Computed values

* GeSe2 (space group P41212): r2SCAN-L conduction-band effective mass 0.60 m_0
* Cu3Mo13 (space group No. 38): optB88-vdW density of states within about 0.4 eV of the Fermi energy 0.815 states/eV per atom
* BiTeS (space group No. 12), (001) plane strained biaxially by -2%: DFT-PBEsol strain energy E_s 5.705 meV/atom, average in-plane normal stress (+ tensile, − compressive) -1.621 GPa
* Ca2Au4Zn3Ga (space group No. 115): DFT-PBEsol (remark: doubtful) density of states within about 0.2 eV of the Fermi energy 0.416 states/eV per atom
* C28H20F4N6 (space group No. 11), P = 3 GPa: r2SCAN+D3(BJ) (remark: doubtful: the cell isn't fully relaxed) volume per atom 8.6 A^3/atom; vs measured: C28H20F4N6 (P21/m) at ambient pressure: volume 10.20 Å³/atom (100 K, diffraction)
* Ti5Al2C3 (space group No. 166), (11-20) plane strained biaxially by -1%: DFT-HSE06 density of states within about 0.2 eV of the Fermi energy 0.228 states/eV per atom
* GeTe (space group No. 139): SCAN+rVV10 density of states within about 0.2 eV of the Fermi energy 0.301 states/eV per atom, Fermi velocity averaged over the Fermi surface 8.168 10⁵ m/s
* Si3C4 (space group C2/m), +1.5% shear strain between [100] and [010]: DFT-PBEsol theoretical bandgap energy 0.51 eV
* V11Ir (space group No. 71): PET-OMat-S (machine-learned potential) softest optical mode frequency at q = 0 (negative if unstable) 141.0 cm⁻¹
* Cs2NpI6 (space group No. 225): LDA+U maximum local spin moment 3.872 Bohr magnetons
* Au2AlGaO4 (space group R-3m): DFT-PBEsol volume per atom 11.5 A^3/atom
* Ta2Nb2Ru5Co (space group No. 12): PET-OMat-S (machine-learned potential) energy relative to the Cm ordering with 80% unlike pairs 8.820 meV/atom